DFT results

VW3 (space group Immm), -0.8% (010) biaxial strain by MS-B86bl → density of states within about 0.2 eV of the Fermi level 0.395 states/eV per atom, mean Fermi velocity 7.198 10⁵ m/s
lanthanum vanadite (LaVO3) (space group Imma), with the lattice vectors of LaCrO3 by PBEsol → density of states within about 0.2 eV of the Fermi level 0.721 states/eV per atom, largest spin moment on one atom 1.055 μB; vs measured: unstrained LaVO3 (distorted perovskite, Pnma): ordered moment = 1.3 μB (for V, neutron scattering)
Ta4CrMn3 (space group P4/mmm) by PBEsol → density of states within about 0.2 eV of the Fermi level 0.581 states/eV per atom, spin polarisation near the Fermi level -6.73 %, largest spin moment on one atom 0.366 μB
NbNi2Al3 (space group P4/mmm) by SCAN → density of states within about 0.2 eV of the Fermi level 0.395 states/eV per atom
UAg2Si2 (space group P4/nmm) by rVV10 → density of states within about 0.2 eV of the Fermi level 1.008 states/eV per atom, spin polarisation near the Fermi level 58.40 %, largest spin moment on one atom 2.286 μB
rock salt yttrium monosulfide by PBEsol → density of states within about 0.2 eV of the Fermi level 0.433 states/eV per atom, mean Fermi velocity 9.160 10⁵ m/s
NiTaNb2W4 (space group C2/m) by PBEsol → density of states within about 0.2 eV of the Fermi level 0.808 states/eV per atom
TiSnTeS3, sheet, with the lattice vectors of ZrSnTeS3 by TASK → density of states within about 0.2 eV of the Fermi level 0.187 states/eV per atom
Nb5CN4 (space group R-3m) by r²SCAN (remark: doubtful) → density of states within about 0.2 eV of the Fermi level 0.442 states/eV per atom
CuInSn2O6 (space group R3), -2% strain applied along the [11-20] axis by vdW-DF-cx (remark: doubtful: the average over energy may be far from the value at the Fermi level itself, and can even change the other way) → density of states within about 0.2 eV of the Fermi level 0.692 states/eV per atom
La4SbP2Te (space group P2/m) by LDA → density of states within about 0.2 eV of the Fermi level 0.302 states/eV per atom
hafnium disulfide (HfS2) (space group P6_3/mmc), with the lattice vectors of TiS2 by LDA → density of states within about 0.2 eV of the Fermi level 0.154 states/eV per atom
PdNi5 (space group P-62m), with the lattice vectors of MnNi5 by PBEsol → density of states within about 0.2 eV of the Fermi level 1.859 states/eV per atom, spin polarisation near the Fermi level -83.31 %, shear modulus (Hill average) 89.56 GPa, Young's modulus (Hill average) 242.8 GPa, elastic constant C11 416.3 GPa, elastic constant C12 224.0 GPa
Mg3HfAu4 (space group P4/mmm) by LDA → density of states within about 0.2 eV of the Fermi level 0.466 states/eV per atom
ZrNbCN (space group Pmma), +1% (001) biaxial strain by LDA → density of states within about 0.2 eV of the Fermi level 0.264 states/eV per atom
Pd2Pt6Si (space group Immm) by rMS-RPBEl → density of states within about 0.2 eV of the Fermi level 1.012 states/eV per atom
SnCd3SeTe3 (space group Amm2) by LDA → density of states within about 0.2 eV of the Fermi level 0.148 states/eV per atom
W8Re (space group I4/mmm) by LDA → density of states within about 0.2 eV of the Fermi level 0.594 states/eV per atom
Ga2Mg5Bi (space group I4/mmm), +0.8% (001) biaxial strain by v2-sregTM → density of states within about 0.2 eV of the Fermi level 0.404 states/eV per atom
HfAlGe (space group Cmcm), +1.5% (001) biaxial strain by PBEsol → density of states within about 0.2 eV of the Fermi level 0.419 states/eV per atom, energy relative to the unstrained cell 3.530 meV/atom, mean in-plane stress, positive in tension 2.261 GPa
TiNb3CN3 (space group R3m), under biaxial strain of -4.5% in the (10-10) plane, other dimensions fixed by r²SCAN → density of states within about 0.2 eV of the Fermi level 0.338 states/eV per atom, energy relative to the unstrained cell 109.8 meV/atom, mean in-plane stress, positive in tension -40.51 GPa
RuPtNiAl (space group F-43m) by MVS (remark: doubtful: the average over energy may be far from the value at the Fermi level itself, and can even change the other way) → density of states within about 0.2 eV of the Fermi level 1.484 states/eV per atom
Ti3Co7 (space group C2/m), at 5 GPa by PBEsol → density of states within about 0.2 eV of the Fermi level 1.063 states/eV per atom
rutile iridium oxide, shear strain of +1.12% between the [100] and [001] directions by mBEEF → density of states within about 0.2 eV of the Fermi level 0.476 states/eV per atom, energy relative to the unstrained cell 0.513 meV/atom, shear stress 1.412 GPa
Zr2AgAuHg4 (space group Amm2) by BLYP → density of states within about 0.2 eV of the Fermi level 0.608 states/eV per atom
MnFe3Co3Pt (space group Pmm2), under biaxial strain of +2.4% in the (010) plane, other dimensions fixed by BEEF-vdW → density of states within about 0.2 eV of the Fermi level 0.826 states/eV per atom, spin polarisation near the Fermi level -52.53 %, largest spin moment on one atom 3.152 μB, energy relative to the unstrained cell 16.32 meV/atom, mean in-plane stress, positive in tension 8.345 GPa
Ir2CuAl4 (space group R-3m), +1% (0001) biaxial strain by r²SCAN → density of states within about 0.2 eV of the Fermi level 0.223 states/eV per atom, energy relative to the unstrained cell 3.270 meV/atom, mean in-plane stress, positive in tension 3.626 GPa
hematite (ferric oxide) by MS-B86bl → density of states within about 0.2 eV of the Fermi level 0.270 states/eV per atom, spin polarisation near the Fermi level -32.60 %, largest spin moment on one atom 4.170 μB; vs measured: ordered moment = 4.9 μB (α, for Fe)
W4IrPt3 (space group Fmm2), +0.8% strain applied along the [010] axis by r²SCAN → density of states within about 0.2 eV of the Fermi level 0.510 states/eV per atom, energy relative to the unstrained cell 1.695 meV/atom, uniaxial stress, positive in tension 4.413 GPa
Ir2Ag3Cu2 (space group C2/m), with the lattice vectors of Co2Ag3Cu2 by TM → density of states within about 0.2 eV of the Fermi level 0.861 states/eV per atom
TiAg (space group Pm-3m) by rev-vdW-DF2 → density of states within about 0.2 eV of the Fermi level 1.009 states/eV per atom, mean Fermi velocity 2.828 10⁵ m/s, spin polarisation near the Fermi level -0.58 %, largest spin moment on one atom 0.719 μB, energy relative to the P4/mmm structure 67.53 meV/atom
VNi5Cu2 (space group I4/mmm), -1.2% (001) biaxial strain by r²SCAN → density of states within about 0.2 eV of the Fermi level 0.698 states/eV per atom, energy relative to the unstrained cell 2.185 meV/atom, mean in-plane stress, positive in tension -2.646 GPa